Computed values

1. Mg2PtCu (Fm-3m): SCAN+rVV10 density of states within about 0.2 eV of the Fermi level 0.293 states/eV per atom, mean Fermi velocity 10.55 10⁵ m/s
2. Mg2MnHf3Ir6 (Immm, #71): PET-OMat-S (machine-learned potential) shear modulus (Hill average) 61.24 GPa, Young's modulus (Hill average) 165.6 GPa, Poisson's ratio (Hill average) 0.352, longitudinal speed of sound in a polycrystal 4.184 km/s, transverse speed of sound in a polycrystal 2.000 km/s, elastic Debye temperature 264.7 K
3. Fe3Ga (Immm, #71), +1% strain applied along the [010] axis: PBEsol+SOC density of states within about 0.2 eV of the Fermi level 0.681 states/eV per atom, largest spin moment on one atom 2.353 μB, largest orbital moment on one atom, in size 0.071 μB; vs measured: unstrained Fe3Ga (Fm-3m): ordered moment 2.5 μB (for Fe)
4. SrLa2YRu (P4/mmm): TPSS density of states within about 0.2 eV of the Fermi level 1.066 states/eV per atom
5. Cu3PTe4 (P-43m, #215): PET-OMat-S (machine-learned potential) bulk modulus 55 GPa
6. Ag2SnTeO6 (R3): DFT-PBEsol formation energy -0.92 eV per atom
7. W2TaMo3 (Cmm2): DFT-PBEsol formation energy -0.05 eV per atom
8. K2CaH3F (Immm, #71): PET-MAD-S 1.6 (machine-learned potential) formation energy -1.19 eV per atom
9. CuAuIn4 (P4/mmm, #123): DFT-PBEsol (remark: doubtful) energy of mixing from AuIn2 and CuIn2 in the Fm-3m structure -2.148 meV/atom
10. HfZrNiS4 (Cm, #8): N12 shear modulus (Hill average) 45.35 GPa, Young's modulus (Hill average) 114.2 GPa, highest zone-centre vibration of the computed cell 390.2 cm⁻¹, energy of mixing from Zr2NiS4 and Hf2NiS4 in the Cm structure 2.587 meV/atom, Poisson's ratio (Hill average) 0.258, longitudinal speed of sound in a polycrystal 4.846 km/s
11. Ta4NbVC3 (P3m1): DFT-PBEsol elastic constant C44 107.7 GPa, Poisson's ratio (Hill average) 0.279, longitudinal speed of sound in a polycrystal 5.851 km/s, transverse speed of sound in a polycrystal 3.241 km/s, elastic Debye temperature 455.0 K
12. SrMgAsBr (P4/nmm, #129): MACE-MPA-0 (machine-learned potential) lowest optical phonon at the zone centre (negative if imaginary) 10.47 cm⁻¹